ZnNi3S4 (P-43m) by WC -> formation enthalpy -0.3 eV atom⁻¹
HfTaV2C4 (C2/m) by DFT-PBEsol -> formation enthalpy -0.6 eV atom⁻¹
CoPt3Fe4 (C2/m) by DFT-HSE06 (remark: doubtful: it includes the strain energy of another functional's geometry) -> formation enthalpy -0.3 eV atom⁻¹
C3H7NO2 (P-1) by vdW-DF2 (remark: doubtful: it includes the strain energy of another functional's geometry) -> formation enthalpy -0.5 eV atom⁻¹; vs experimental value: formation enthalpy = -0.4123 eV/atom
MgGeBi2 (P4/mmm) by DFT-r2SCAN -> formation enthalpy 0.2 eV atom⁻¹
Rb2K2SnBi2 (R-3m) by SCAN (remark: doubtful: it includes the strain energy of another functional's geometry) -> formation enthalpy -0.3 eV atom⁻¹
FeAl6Ge2 (P-62m) by DFT-HSE06 -> formation enthalpy 0.0 eV atom⁻¹
Sc3Ni2Hg (P4/mmm) by BEEF-vdW -> formation enthalpy -0.4 eV atom⁻¹
FeCoZn (P3m1) by PET-OMat-S (machine-learned potential) -> formation enthalpy 0.0 eV atom⁻¹
Sc5RhAu4 (P4/mmm) by LAK (remark: doubtful: it includes the strain energy of another functional's geometry) -> formation enthalpy -0.8 eV atom⁻¹
C6F8O4 (P-1) by r²SCAN+D3(BJ) -> formation enthalpy -1.4 eV atom⁻¹
Cs2AgAuCl5F (Fmm2) by DFT-r2SCAN -> formation enthalpy -1.4 eV atom⁻¹
ScRu2P2 (I4/mmm) by r²SCAN+rVV10 (remark: doubtful: it includes the strain energy of another functional's geometry) -> formation enthalpy -1.0 eV atom⁻¹
TaCoNi (Cmcm) by DFT-PBEsol -> formation enthalpy -0.3 eV atom⁻¹
Cu4In3Sn2Sb (P3m1) by DFT-PBEsol -> formation enthalpy 0.0 eV atom⁻¹
PbSi5 (Fmm2) by vdW-DF-cx (remark: doubtful: it includes the strain energy of another functional's geometry) -> formation enthalpy 0.3 eV atom⁻¹